Task: estimate the DFT (r2SCAN) result for CuSn in P21/m (remark: without LO-TO splitting).
Answer: highest-frequency Γ mode without LO–TO splitting 195 cm⁻¹

Task: estimate the PET-OMat-S (machine-learned potential) result for WCo2 in Immm (remark: without LO-TO splitting).
Answer: highest-frequency Γ mode without LO–TO splitting 230 cm⁻¹

Task: estimate the PET-OMat-S (machine-learned potential) result for Mg4CoPt3Sb4 in P-43m.
Answer: incompressibility 88 GPa

Task: estimate the hybrid DFT (HSE06) result for Ta2RuV2N5 in P3m1.
Answer: density of states within about 0.2 eV of the Fermi energy 0.194 states/eV per atom

Q: What does TM give for cubic BaPbO3 in Pm-3m?
A: The cell volume per atom is 16.0 A^3/atom.
Experiment gives BaPbO3 (C2/m) a volume of 15.47 Å³/atom (diffraction).

Q: What does hybrid DFT (HSE06) give for palladium (Pd) in Fm-3m (ε_biax = +1.5% in the (111) plane, all other strains zero)?
A: The computed bandgap is 0.00 eV.
When unstrained Pd (Fm-3m) is measured, the band gap is 0 eV (a metal, no gap).

Q: What does Stillinger-Weber (force field) give for Cd7ZnTe8 in P3m1?
A: The incompressibility is 44 GPa.

Task: estimate the DFT-PBEsol result for CsKSbH in P3m1.
Answer: hole effective mass mh* harmonically averaged over directions 1.216 mₑ, elastic modulus C11 21.79 GPa, elastic modulus C12 7.80 GPa, elastic modulus C13 0.42 GPa and elastic modulus C33 12.33 GPa